Q: What does PET-OMat-S (machine-learned potential) give for PbSnSe2 (space group R-3m, no. 166) (external pressure of 4 GPa)?
A: The atomic volume is 26.8 Å3/atom.

Q: What does LDA give for purple plague (AuAl2) (space group Fm-3m)?
A: The near-Fermi-level density of states (DOS, window half-width ≈ 0.2 eV) is 0.302 states/eV per atom and the ⟨v_F⟩ is 10.95 10⁵ m/s.

Q: What does GFN1-xTB (tight binding) give for ordered Mo0.25W0.75S2 (space group Imm2, no. 44) ((001) plane strained biaxially by +1.6%)?
A: The atomic volume is 17.6 Å3/atom.

Task: estimate the GGA-PBE result for a nanosheet of aluminum nitride (both in-plane lattice constants changed by +1.6%).
Answer: ionization energy 5.31 eV

Q: What does revPBE give for GaInBN3 (space group P3m1)?
A: The calculated band gap is 0.73 eV.

Task: estimate the GGA-PBE result for RuIrCo (space group Imm2, no. 44) (-2.4% strain along the [001] axis, no transverse cell relaxation).
Answer: near-Fermi-level density of states (DOS, window half-width ≈ 0.2 eV) 1.107 states/eV per atom, ⟨v_F⟩ 3.906 10⁵ m/s, spin polarization near the Fermi level -18.55 %, maximum local spin moment 0.852 μ_B, strain energy E_s 14.71 meV/atom and applied uniaxial stress (σ > 0 for tension) -15.41 GPa

Task: estimate the PET-OMat-S (machine-learned potential) result for orthorhombic tridymite (silica) (space group C2221, no. 20).
Answer: lowest zone-center optical phonon frequency (negative if imaginary) 46.05 cm-1

Q: What does GGA-PBE give for Sr3CrN3 (space group P63/m, no. 176) (under uniaxial strain of +2% in the [0001] direction)?
A: The unit-cell parameter a is 7.767 angstrom, the lattice parameter c is 5.357 angstrom, the volumetric mass density is 4.235 g/cm3, the mean nearest-neighbour distance is 2.148 angstrom, the smallest first-neighbour distance of nitrogen is 1.728 angstrom and the maximum distance from N to its first-shell neighbors is 1.728 angstrom.
In experiments on unstrained Sr3CrN3 (P63/m), a = 7.724, c = 5.249 Å (single crystal, single-crystal X-ray diffraction).

Q: What does GGA-PBE give for BaLaGaO4 (space group I4mm)?
A: The calculated band gap is 3.09 eV.

Q: What does GGA-PBE give for FeB-type titanium monosilicide ((100) plane strained biaxially by +1.2%)?
A: The near-Fermi-level density of states (DOS, window half-width ≈ 0.2 eV) is 0.318 states/eV per atom, the strain energy E_s is 3.106 meV/atom and the direction-averaged in-plane stress σ_ip (positive for tension) is 3.255 GPa.

Task: estimate the r²SCAN+rVV10 result for NbMoN2 (space group Imm2, no. 44) ((001) plane strained biaxially by +3%).
Answer: near-Fermi-level density of states (DOS, window half-width ≈ 0.2 eV) 0.368 states/eV per atom

Q: What does rigid-ion Morse (force field) give for Mg5Zn2O7 (space group C2/m, no. 12)?
A: The lowest zone-center optical phonon frequency (negative if imaginary) is 174.3 cm-1.

Task: estimate the GGA-PBEsol result for CuAu-ordered Ga0.5Al0.5As (space group P-4m2, no. 115) (remark: doubtful: it includes the strain energy of another functional's geometry).
Answer: energy relative to the R3m ordering 1.110 meV/atom

Q: What does GGA-PBEsol give for cubic cesium lead chloride (space group Pm-3m, no. 221) ((111) plane strained biaxially by -1.6%)?
A: The calculated band gap is 1.74 eV.

Task: estimate the PET-OMAD-S (machine-learned potential) result for germanium.
Answer: atomic volume 22.8 Å3/atom
Experimentally, it has a volume of 22.64 Å³/atom (298 K, diffraction).

Task: estimate the r²SCAN result for FeSi-type ruthenium monosilicide.
Answer: ν_VRH 0.284, polycrystalline longitudinal sound velocity 6.731 km/s, aggregate shear-wave velocity V_S 3.698 km/s and Debye temperature from elastic constants 521.3 K